DFT results

crystal  symmetry  system  theory  result  experiment
MgCrF₅  C2/c, monoclinic  parallel magnetic moments  HSE  net magnetic moment 0.43 μB per atom  -
CsKZn₂As₂  P3̄m1, trigonal  -  PBEsol+D3  calculated smallest direct gap 0.416 eV  -
ErNiSb  F4̄3m, cubic  in the unit cell of ErNiBi  LDA  calculated band gap 0.00 eV  -
chalcopyrite CdGeP₂  -  biaxially strained by +2.4% in the (110) plane  PET-OMAD-S (machine-learned potential)  volume 22.8 Å³ per atom  unstrained CdGeP2 (I-42d): volume 22.15 Å³/atom (diffraction)